Simulation summary

Task: estimate the r²SCAN result for tetragonal SrAu₃In₄ (P4/mmm).
Answer: EFG V_zz (Sr) 4.87 ×10²¹ V/m², asymmetry parameter of the electric field gradient at Sr 0.00, Sr quadrupolar coupling magnitude 35.9 MHz, maximum strontium nuclear quadrupole resonance (NQR) frequency 5.99 MHz, EFG V_zz (In) 2.20 ×10²¹ V/m² and asymmetry parameter of the electric field gradient at In 0.69

Task: estimate the r2SCAN+rVV10 result for SnGeSe2 (Pmc21).
Answer: EFG V_zz (Sn) -10.7 ×10²¹ V/m², asymmetry parameter of the electric field gradient at Sn 0.37, EFG V_zz (Ge) -7.98 ×10²¹ V/m², asymmetry parameter of the electric field gradient at Ge 0.20, Ge quadrupolar coupling magnitude 37.8 MHz and maximum germanium nuclear quadrupole resonance (NQR) frequency 6.28 MHz

Task: estimate the r²SCAN result for Ca2Ni7AlP3 (I-4m2).
Answer: EFG V_zz (Ca) 1.14 ×10²¹ V/m², asymmetry parameter of the electric field gradient at Ca 0.11, Ca quadrupolar coupling magnitude 1.13 MHz, maximum calcium nuclear quadrupole resonance (NQR) frequency 0.242 MHz and EFG V_zz (Al) 0.02 ×10²¹ V/m²

Task: estimate the r²SCAN result for orthorhombic YHfRh (Imma).
Answer: EFG V_zz (Rh) -6.57 ×10²¹ V/m² and asymmetry parameter of the electric field gradient at Rh 0.89

Q: What does r²SCAN give for orthorhombic Sc₂PdPtGa₄ (Amm2)?
A: The EFG V_zz (Pd) is 4.61 ×10²¹ V/m², the asymmetry parameter of the electric field gradient at Pd is 0.14, the Pd quadrupolar coupling magnitude is 73.6 MHz and the maximum palladium nuclear quadrupole resonance (NQR) frequency is 22.0 MHz.

Task: estimate the r2SCAN+rVV10 result for Mg7InBi6 (R3).
Answer: EFG V_zz (In) 1.46 ×10²¹ V/m², asymmetry parameter of the electric field gradient at In 0.00, In quadrupolar coupling magnitude 27.2 MHz and maximum indium nuclear quadrupole resonance (NQR) frequency 4.53 MHz

Q: What does r²SCAN give for trigonal LaZn₂P₂ (P3̄m1)?
A: The EFG V_zz (La) is -1.54 ×10²¹ V/m², the asymmetry parameter of the electric field gradient at La is 0.00, the La quadrupolar coupling magnitude is 7.65 MHz, the maximum lanthanum nuclear quadrupole resonance (NQR) frequency is 1.64 MHz, the EFG V_zz (Zn) is 0.26 ×10²¹ V/m² and the asymmetry parameter of the electric field gradient at Zn is 0.00.

Q: What does r2SCAN+U give for Rb3Zn2VF9 (P-3m1)?
A: The EFG V_zz (Zn) is 0.043 ×10²¹ V/m², the asymmetry parameter of the electric field gradient at Zn is 0.00, the Zn quadrupolar coupling magnitude is 0.126 MHz, the maximum zinc nuclear quadrupole resonance (NQR) frequency is 0.038 MHz, the EFG V_zz (V) is -0.021 ×10²¹ V/m² and the asymmetry parameter of the electric field gradient at V is 0.00.

Q: What does r²SCAN give for monoclinic La₄RhGe (C2/c)?
A: The EFG V_zz (Rh) is 18.3 ×10²¹ V/m², the asymmetry parameter of the electric field gradient at Rh is 0.30, the EFG V_zz (Ge) is 7.01 ×10²¹ V/m², the asymmetry parameter of the electric field gradient at Ge is 0.24, the Ge quadrupolar coupling magnitude is 33.2 MHz and the maximum germanium nuclear quadrupole resonance (NQR) frequency is 5.51 MHz.

Measurements on BiVO4 (C2/c) find a field gradient asymmetry of 0.38 (for V, by solid-state ⁵¹V NMR, on a polycrystal).
Task: estimate the r²SCAN result for orthorhombic bismuth vanadium tetraoxide (Cmcm).
Answer: EFG V_zz (Bi) 15.1 ×10²¹ V/m², asymmetry parameter of the electric field gradient at Bi 0.74, Bi quadrupolar coupling magnitude 155 MHz, maximum bismuth nuclear quadrupole resonance (NQR) frequency 24.6 MHz, EFG V_zz (V) 1.23 ×10²¹ V/m² and asymmetry parameter of the electric field gradient at V 0.10

Task: estimate the r²SCAN result for rhombohedral Ba₂CaB₆O₁₂ (R3̄c).
Answer: EFG V_zz (Ba) 9.66 ×10²¹ V/m², asymmetry parameter of the electric field gradient at Ba 0.00, Ba quadrupolar coupling magnitude 55.1 MHz, maximum barium nuclear quadrupole resonance (NQR) frequency 27.5 MHz, EFG V_zz (Ca) -3.63 ×10²¹ V/m² and asymmetry parameter of the electric field gradient at Ca 0.00

Q: What does r2SCAN+rVV10 give for rhombohedral MgTlP (R3̄m)?
A: The EFG V_zz (P) is 0.42 ×10²¹ V/m² and the asymmetry parameter of the electric field gradient at P is 0.00.